crystal & symmetry & system & functional & computed min. direct gap [eV] & experiment \\
\hline
ZnMg$_2$O$_3$ & P3m1, no. 156 & at 12 GPa & DFT (PBEsol) & 2.565 & - \\
Pb$_3$CdS$_3$Se & R3m, no. 160 & - & HSE06 hybrid DFT & 1.111 & - \\
Ti$_3$Si$_4$C$_7$ & R3m, no. 160 & +1% biaxial strain in the (10-10) plane & DD-r2SCANH & 1.893 & - \\
TlKRb$_2$I$_4$ & P2/m, no. 10 & -2.4% uniaxial strain along [100] & DD-r2SCANH & 5.574 & - \\
cubic MgO$_2$ & - & - & GLLB-SC & 6.852 & MgO2 (Pa-3): optical gap = 4.41 eV (nanostructure, UV-Vis absorption) \\
SrIn2O4 & Pnma & +1.6% biaxial strain in the (001) plane & BLYP & 1.992 & unstrained SrIn2O4 (tunnel structure, Pnma): band gap = 3.6 eV \\
CdMgSTe & P3m1, no. 156 & -0.5% uniaxial strain along [0001] & revTPSS & 0.893 & - \\
wurtzite CdO & - & +2% uniaxial strain along [1-100], other dimensions held & HSE06 hybrid DFT & 0.861 & unstrained CdO (Fm-3m): smallest direct gap = 2.28 eV (100 K, thermoreflectance) \\
Si$_3$CO$_8$ & C2, no. 5 & - & HSE06 hybrid DFT & 7.957 & - \\
MgCuGaSe3 & Cm & - & HISS & 1.790 & - \\
RbTlBa2Br6 & R3 & - & SOGGA11-X & 6.617 & - \\
MgHg2Zn3S6 & P3m1 & at 2 GPa & DD-RSH-CAM & 2.423 & - \\